Task: estimate the HSE06 result for hexagonal SrNaAs (space group P$\bar{6}$2m).
Answer: theoretical direct gap E$_{g}$^dir 1.55 eV

Experiment gives PbO (P4/nmm) a smallest direct gap of 2.84 eV (300 K, optical absorption).
Task: estimate the HSE06 result for tetragonal lead(II) oxide (space group P4/nmm).
Answer: theoretical direct gap E$_{g}$^dir 2.97 eV

Task: estimate the HSE06 result for K2BaF4 (space group I41/amd).
Answer: theoretical direct gap E$_{g}$^dir 8.06 eV and theoretical band gap in the presence of spin-orbit coupling 8.00 eV

Task: estimate the HSE06 result for TlLa3O6 (space group Cmc21).
Answer: theoretical direct gap E$_{g}$^dir 3.28 eV and theoretical band gap in the presence of spin-orbit coupling 3.13 eV

Q: What does HSE06 give for RbCuO (space group I4/mmm)?
A: The theoretical direct gap E$_{g}$^dir is 2.75 eV.

Task: estimate the HSE06 result for cubic zinc selenate (space group F$\bar{4}$3m).
Answer: theoretical direct gap E$_{g}$^dir 4.86 eV

Task: estimate the HSE06 result for monoclinic AlNbO4 (space group C2/m).
Answer: theoretical direct gap E$_{g}$^dir 4.91 eV

Q: What does HSE06 give for tetragonal SnHgTl$_{2}$Te$_{4}$ (space group I$\bar{4}$2m)?
A: The theoretical direct gap E$_{g}$^dir is 0.81 eV.

Q: What does HSE06 give for rhombohedral Ti$_{8}$O$_{13}$ (space group R$\bar{3}$)?
A: The theoretical direct gap E$_{g}$^dir is 0.64 eV.

Task: estimate the HSE06 result for half-Heusler BiPdSc.
Answer: theoretical direct gap E$_{g}$^dir 0.58 eV

Task: estimate the HSE06 result for BaCaMgP2 (space group Cmc21).
Answer: theoretical direct gap E$_{g}$^dir 1.63 eV and theoretical band gap in the presence of spin-orbit coupling 1.42 eV

As measured, AlP (F-43m) has a smallest direct gap of 3.55 eV (300 K) and a density of 2.4 g/cm³ (cubic, 300 K).
Q: What does HSE06 give for zinc-blende AlP (space group F-43m)?
A: The theoretical direct gap E$_{g}$^dir is 4.16 eV, the mass density is 2.34 g/cc and the E$_{compound}$ − E$_{competing}$ phases is -567 meV/atom.